Crystal; Space group; Case; observed; Theory; Remark; Result
ZrGeSi₄N₈; C2/m; -; -; GFN1-xTB (tight binding); -; effective mass of electrons 0.35 m_e
Na₆O₂BrCl; Fm3̄m; neutral Na vacancy (V_Na), 40-atom simulation cell; -; DFT-HSE06; -; "computed largest energy gap near the Fermi level 2.495 eV; computed energy gap between occupied and unoccupied states 0.633 eV; net μ_spin per cell 1 μB; highest spin magnetic moment among all atomic sites 0.418 μB"
anti-bixbyite triberyllium diphosphide; -; Al atom occupying a Be lattice site (Al_Be), substitution level 1/24; -; DFT-r2SCAN; doubtful; substitution energy 1.3 eV
fcc copper; -; neutral Cu vacancy (V_Cu), supercell size: 27 atoms, reference: pure elements; Cu (fcc, Fm-3m): vacancy formation energy 1.29 eV; AM05; doubtful: it includes the strain energy of another functional's geometry; ΔEf 1.2 eV
InAl₂ScO₆; R3; -; -; DFT-PBEsol; -; volume per atom 10 Å^3/atom
CdAg; P4/mmm; -; -; vdW-DF-C09; doubtful: the cell and its end members may not have kept one structure; mixing energy relative to Cd and Ag in the Fm3̄m structure -100.8 meV atom⁻¹
CuCo; P6₃/mmc; Pd atom occupying a Cu lattice site (Pd_Cu), substitution level 1/18; -; PET-OMat-S (machine-learned potential); -; substitution energy -0.1 eV
NiCu₂O₄; Imma; -; -; CHGNet 0.3.0 (machine-learned potential); doubtful: it relaxed to a cell whose proportions differ from the given one's by over 8%; volume per atom 10 Å^3/atom
Zr3NbO8; Pmm2; neutral O vacancy (site 2 of 6), 24-atom cell; -; DFT-PBE; doubtful; average DOS within approximately ±0.4 eV of the Fermi level 0.312 states/eV per atom
CrF3; R-3c; O substituting for F, 1 in 24; -; vdW-DF2; doubtful: it includes the strain energy of another functional's geometry; substitution energy 1.7 eV
ordered Ga₀.₅Al₀.₅P (112̄0) surface; P3m1; film thickness 3.8 Å; -; HSE06@PBE; -; ionization energy 6.4 eV
ThAs; Fm-3m; -; volume 26.62 Å³/atom (diffraction); rev-vdW-DF2; -; volume per atom 27 Å^3/atom
CoIrGe₂; P2₁; -; -; MACE-MPA-0 (machine-learned potential); -; lowest zone-center optical phonon frequency (negative if imaginary) 72.08 1/cm
Si₄H; -; freestanding sheet, F substituted for the outermost H atoms; -; DFT-PBE; -; EA 5.8 eV
In₅PAs₂Sb₂; R3m; -; -; PET-MAD-S 1.6 (machine-learned potential); without LO-TO splitting; highest phonon wavenumber at q = 0 (without LO–TO splitting) 313 1/cm
Ni₂Fe; P2/m; -; -; PET-OMat-S (machine-learned potential); -; "shear modulus (VRH average) 84.68 GPa; modulus of elasticity (Hill average) 217.1 GPa; Hill-averaged Poisson ratio 0.282; longitudinal acoustic velocity (polycrystalline average) 5.677 km s⁻¹; polycrystalline shear wave velocity 3.128 km s⁻¹; θD^el 465.6 K"
SnBaS₂ (010) surface; P2₁/c; film thickness 18.7 Å; bulk SnBaS2 (monoclinic, P21/c): band gap 2.4 eV; HSE06@PBE; -; computed E_gap 2.5 eV
Bi₃YO₄Cl₄; -; freestanding sheet; -; DFT-PBEsol; doubtful; ionization energy 7.0 eV
CrB-type YbSi (001) surface; -; film thickness 11.5 Å; -; DFT-PBEsol; -; "⟨dNN⟩ 2.706 Å; separation of the film's two opposite outermost atomic planes 10.04 Å; smallest interatomic separation 2.364 Å"
PtVSi; -; film with its surfaces parallel to the (110) planes, thickness t ≈ 8 Å (ordered-cell indices); -; DFT-PBEsol; -; electron work function 4.6 eV
chromium(III) tantalate; Cmmm; neutral antisite Ta on the Cr sublattice (Ta_Cr), 24-atom supercell at -3% (001) epitaxial strain, {001} in tetragonal indexing; -; DFT-PBEsol; doubtful: the moment doesn't fit the electron count, so bands are partly filled on this k-mesh; "net μ_spin per cell 10.45 μB; highest spin magnetic moment among all atomic sites 2.884 μB"
Al₂RhRu₃Ti₂; P4/mmm; Au atom occupying a Rh lattice site (Au_Rh), substitution level 1/4; -; DFT-PBEsol; -; "a-axis length 3.052 Å; length of lattice vector c 11.98 Å; average of the 14 shortest interatomic distances from the doping site 2.866 Å; volumetric strain based on volume per atom 1.033 %"
TiGeSi₂N₄O₂; P1; -; -; SevenNet-0 (machine-learned potential); -; θD^el 574.4 K
BiSc₂O₄Br; P4/mmm; -; -; DFT-PBEsol; -; "ε∞ (isotropic average) 4.610; static refractive index n(0) averaged over directions 2.147; refractive index difference ne − no -0.084"